α-Na2PtO3: calculated and measured properties

Volume. Measurements give 11.23 Å³/atom (diffraction). Calculations give 11.18 Å³/atom with DFT (r2SCAN) and 11.31 Å³/atom with the RPA on the volume (on PBEsol's orbitals).